## SnGa<sub>2</sub>O<sub>4</sub> (space group Ama2, No. 40), neutral interstitial He, 42-atom cell
HSE06 results
calculated largest E<sub>g</sub> near the Fermi energy: 4.088 eV
calculated ε(lowest unoccupied) − ε(highest occupied): 4.088 eV

## In<sub>7</sub>AlAs<sub>8</sub> (space group I-4m2, No. 119), substitutional Cd impurity at the In site (site 2 of 2), 1 in 14
HSE06 results
calculated largest E<sub>g</sub> near the Fermi energy: 0.529 eV
calculated ε(lowest unoccupied) − ε(highest occupied): 0.000 eV

## hexagonal gallium(II) telluride (space group P6<sub>3</sub>/mmc, No. 194)
HSE06+D3(BJ) results
calculated largest E<sub>g</sub> near the Fermi energy: 0.915 eV
calculated ε(lowest unoccupied) − ε(highest occupied): 0.915 eV
experimental value: GaTe (P63/mmc): smallest direct gap = 1.45 eV (film, optical transmission)

## GdBiO<sub>3</sub> (space group Cm, No. 8), neutral O vacancy (site 2 of 4), 30-atom cell
DD-RSH-CAM results
calculated largest E<sub>g</sub> near the Fermi energy: 2.314 eV
calculated ε(lowest unoccupied) − ε(highest occupied): 2.063 eV
net spin magnetisation per cell: 42 μ_B
largest local magnetic moment (spin contribution): 6.976 μ_B
experimental value: undoped GdBiO3 (fluorite-type cubic, Fm-3m): band gap = 2.25 eV (powder, UV-Vis diffuse reflectance)

## GeSi<sub>4</sub>O<sub>10</sub> (space group Cm, No. 8)
HSE06 results
calculated largest E<sub>g</sub> near the Fermi energy: 7.017 eV
calculated ε(lowest unoccupied) − ε(highest occupied): 7.017 eV

## Rb<sub>3</sub>AuI<sub>2</sub> (space group I4/mmm, No. 139), neutral interstitial H, 30-atom cell
r2SCAN+D4 results
calculated largest E<sub>g</sub> near the Fermi energy: 1.397 eV
calculated ε(lowest unoccupied) − ε(highest occupied): 1.397 eV

## MgScInS<sub>4</sub> (space group Imma, No. 74), substitutional As impurity at the S site (next to 1 In, 2 Mg and 1 Sc), 1 in 16
GW (G0W0@HSE06) results
remark: doubtful
calculated largest E<sub>g</sub> near the Fermi energy: 1.073 eV
calculated ε(lowest unoccupied) − ε(highest occupied): 1.073 eV

## In<sub>2</sub>GaAl<sub>3</sub>Sb<sub>6</sub> (space group P-4m2, No. 115), neutral interstitial F, 24-atom cell
HSE06 results
calculated largest E<sub>g</sub> near the Fermi energy: 0.881 eV
calculated ε(lowest unoccupied) − ε(highest occupied): 0.000 eV

## orthorhombic calcium metagermanate perovskite, substitutional K impurity at the Ca site, 25% K
MGGAC results
remark: doubtful: the moment doesn't fit the electron count, so bands are partly filled on this k-mesh
calculated largest E<sub>g</sub> near the Fermi energy: 2.431 eV
calculated ε(lowest unoccupied) − ε(highest occupied): 0.000 eV

## Sc<sub>2</sub>GeSe<sub>4</sub> (space group R3m, No. 160)
HSE06+D3(BJ) results
calculated largest E<sub>g</sub> near the Fermi energy: 0.390 eV
calculated ε(lowest unoccupied) − ε(highest occupied): 0.390 eV

## Mg<sub>2</sub>GeO<sub>4</sub> (magnesium orthogermanate) (space group Fddd, No. 70)
DD-r2SCANH results
calculated largest E<sub>g</sub> near the Fermi energy: 6.831 eV
calculated ε(lowest unoccupied) − ε(highest occupied): 6.831 eV
experimental value: Mg2GeO4 (spinel, Fd-3m): optical gap = 5.1 eV (film, spectroscopic ellipsometry)

## BaPbHf<sub>2</sub>O<sub>6</sub> (space group Amm2, No. 38), substitutional Cu impurity at the Pb site, 1 in 4
HSE06 results
calculated largest E<sub>g</sub> near the Fermi energy: 3.090 eV
calculated ε(lowest unoccupied) − ε(highest occupied): 3.090 eV
net spin magnetisation per cell: 1 μ_B
largest local magnetic moment (spin contribution): 0.725 μ_B

## Hf3TiO8 (space group P-43m), neutral Hf interstitial, 24-atom cell
DD-RSH-CAM results
calculated largest E<sub>g</sub> near the Fermi energy: 3.771 eV
calculated ε(lowest unoccupied) − ε(highest occupied): 1.423 eV

## cotunnite-type MnF2 (space group Pnma), neutral Li interstitial, 24-atom cell
BLYP results
remark: not the ground state
calculated largest E<sub>g</sub> near the Fermi energy: 1.169 eV
calculated ε(lowest unoccupied) − ε(highest occupied): 0.120 eV
experimental value: undoped MnF2 (phase not stated): band gap = 9.9 eV (polymorph uncertain)

## Mg<sub>6</sub>CdZnO<sub>8</sub> (space group Cmmm, No. 65), substitutional Cu impurity at the Mg site (site 2 of 2), 1 in 12
HSE06 results
remark: doubtful
calculated largest E<sub>g</sub> near the Fermi energy: 3.010 eV

## Ta<sub>2</sub>W<sub>2</sub>MoS<sub>10</sub>, neutral S vacancy (next to 1 Ta and 2 W) in a sheet, 30-atom cell
r²SCAN results
calculated largest E<sub>g</sub> near the Fermi energy: 0.781 eV
calculated ε(lowest unoccupied) − ε(highest occupied): 0.116 eV

## Sr<sub>8</sub>AuP<sub>5</sub> (space group I-4, No. 82)
r²SCAN results
calculated largest E<sub>g</sub> near the Fermi energy: 1.301 eV
calculated ε(lowest unoccupied) − ε(highest occupied): 1.301 eV

## MgCdZn<sub>2</sub>O<sub>4</sub> (space group P-42m, No. 111)
HSE06 results
calculated largest E<sub>g</sub> near the Fermi energy: 2.418 eV
calculated ε(lowest unoccupied) − ε(highest occupied): 2.418 eV

## Mg<sub>2</sub>SnZnO<sub>4</sub> (space group Pm, No. 6), neutral O vacancy (next to 1 Mg, 2 Sn and 1 Zn), 32-atom cell
HSE06 results
calculated largest E<sub>g</sub> near the Fermi energy: 1.238 eV
calculated ε(lowest unoccupied) − ε(highest occupied): 1.238 eV

## ZrTiPt<sub>2</sub>Si<sub>2</sub> (space group R3m, No. 160), neutral Pt vacancy (next to 4 Si, 1 Ti and 3 Zr), 24-atom cell
DD-RSH-CAM results
calculated largest E<sub>g</sub> near the Fermi energy: 0.848 eV
calculated ε(lowest unoccupied) − ε(highest occupied): 0.848 eV

## KLaTi2O6 (space group Imm2)
HISS results
calculated largest E<sub>g</sub> near the Fermi energy: 4.169 eV
calculated ε(lowest unoccupied) − ε(highest occupied): 4.169 eV

## Mg2NiO4 (space group Imma), Au substituting for Ni, 1 in 8
RS-DDH results
remark: doubtful: the k-mesh, or the interpolation on it, may be too coarse
calculated largest E<sub>g</sub> near the Fermi energy: 0.667 eV
calculated ε(lowest unoccupied) − ε(highest occupied): 0.667 eV

## geikielite (magnesium metatitanate), substitutional Hf impurity at the Mg site, 1 in 8
HLE16 results
calculated largest E<sub>g</sub> near the Fermi energy: 2.954 eV
calculated ε(lowest unoccupied) − ε(highest occupied): 0.068 eV
experimental value: undoped MgTiO3 (geikielite, R-3): band gap = 3.7 eV

## Hf<sub>3</sub>Zr<sub>2</sub>S<sub>4</sub>Se<sub>6</sub>, substitutional Bi impurity at the Hf site (next to 6 Se) in a sheet, 1 in 6
HSE06 results
calculated largest E<sub>g</sub> near the Fermi energy: 1.071 eV
calculated ε(lowest unoccupied) − ε(highest occupied): 0.000 eV